Calculated properties

Measurements on KInSe2 (C2/c) find a volume of 31.17 Å³/atom (diffraction). potassium indium selenide (KInSe2) (I-42d) was studied in PBE, where its volume per atom equals 34.5 Å³/atom.

In experiments on Li2S (Fm-3m), the volume is 15.62 Å³/atom (diffraction). Within PET-OMAD-S (machine-learned potential), cubic Li2S is found to have a volume per atom of 15.0 Å³/atom.

Within AM05, rock-salt MgSe (Fm-3m) is found to have a volume per atom of 20.4 Å³/atom.

Within LDA, GeSb2Se2Te2 (R3m) is found to have a volume per atom of 27.4 Å³/atom.